How well do first-principles methods describe NaCON (R-3c)?

Band gap: lab: 5.06 eV (optical gap, powder, UV/Vis absorption edge) | calculated: r²SCAN 5.20 eV; PBE0 7.19 eV; HSE06 6.31 eV